Simulation summary

vdW-DF3-opt2 run on HfMgO6Sc2 (R-3) finished: atomic volume = 12.1 Å^3/atom
LDA run on C24H16 (P2_1), under an applied pressure of 4 GPa finished: hole eff. mass (directional harmonic avg.) = 1.688 m_e
mBEEF run on Mo2Se8TaV (P3m1), +1.5% uniaxial strain parallel to [11-20] finished: near-Fermi-level density of states (DOS, window half-width ≈ 0.4 eV) = 0.175 states/eV per atom, electron spin polarization in an energy window around EF = 6.10 %, maximum site-projected spin moment = 1.337 μB
MACE-MPA-0 (machine-learned potential) run on BaLi2O4Si (I-42m) finished: atomic volume = 12.8 Å^3/atom [experimental value: BaLi2O4Si (P63cm): volume 12.55 Å³/atom (298 K, diffraction)]
LDA run on CoLu (Cmcm) (remark: doubtful: the average over energy may be far from the value at the Fermi level itself, and can even change the other way) finished: near-Fermi-level density of states (DOS, window half-width ≈ 0.2 eV) = 0.971 states/eV per atom
PBEsol run on Au2CuZn (P4/mmm) finished: near-Fermi-level density of states (DOS, window half-width ≈ 0.2 eV) = 0.273 states/eV per atom
MVS run on CsCl-type CaCd finished: near-Fermi-level density of states (DOS, window half-width ≈ 0.2 eV) = 0.582 states/eV per atom, average electron speed at the Fermi level = 8.175 10⁵ m/s
GAM run on Al4AsIn3P6 (R3m) (remark: doubtful: it includes the strain energy of another functional's geometry) finished: formation energy per atom = 0.02 eV per atom
r2SCAN0 run on FrHgLiS2 (I-4m2) finished: calculated Eg^dir = 2.932 eV, median energy of optical transitions = 7.831 eV
PET-OMat-S+D3(BJ) (machine-learned potential) run on C2H4O2SSe (Pc), under an applied pressure of 1.5 GPa (remark: without LO-TO splitting) finished: ω_max(Γ) = 3141 cm^-1
SevenNet-l3i5+D3(BJ) (machine-learned potential) run on AsBi2O8Ta (P2/c) finished: VRH shear modulus G = 34.90 GPa, Hill-averaged Young's modulus = 95.41 GPa, Poisson's ratio νH in the Hill approximation = 0.367, aggregate compressional wave velocity VP = 4.752 km/s, transverse wave speed cT in a polycrystalline solid = 2.179 km/s, θD^el = 295.8 K
r2SCAN run on CdAu5P (P4/mmm) finished: formation energy per atom = 0.03 eV per atom
r2SCAN run on MnPt6Sc4Ti (P-3m1), at the lattice parameters of Sc4TiMnNi6 finished: near-Fermi-level density of states (DOS, window half-width ≈ 0.4 eV) = 0.565 states/eV per atom, electron spin polarization in an energy window around EF = -5.58 %, maximum site-projected spin moment = 3.301 μB
SevenNet-0 (machine-learned potential) run on Cr3W4 (R-3m) (remark: without LO-TO splitting) finished: ω_max(Γ) = 205 cm^-1
MACE-MPA-0 (machine-learned potential) run on Cl6CsMnV (P312) finished: formation energy per atom = -1.54 eV per atom
r2SCAN run on Cu2Ni7 (P-62m) (remark: doubtful) finished: formation energy per atom = 0.10 eV per atom
TM run on Ba2OsP2 (I4/mmm), under an applied pressure of 1 GPa finished: atomic volume = 29.1 Å^3/atom
HSE06 run on Co2Si6Ti (P-3m1) (remark: doubtful: it includes the strain energy of another functional's geometry) finished: formation energy per atom = -0.33 eV per atom
WC run on CrCsSe2 (R-3m) (remark: without LO-TO splitting) finished: ω_max(Γ) = 250 cm^-1
r2SCAN run on NiSbO2 (C2221), spins alternating (100) planes finished: total magnetic moment per atom = 0.00 μB/atom
WC run on AlMg2O6V (R3) finished: CBM effective mass = 1.82 m_e
PBEsol run on Ba2BiPt4Sn3 (P-4m2) finished: lowest q = 0 optical phonon frequency ν_opt (minus sign if imaginary) = -48.85 cm^-1
r2SCAN run on MoPt3 (P6_3/mmc) finished: transverse wave speed cT in a polycrystalline solid = 2.391 km/s, θD^el = 322.1 K
PBEsol run on Ag3AlCu3 (R3m) finished: calculated E_gap = 0.00 eV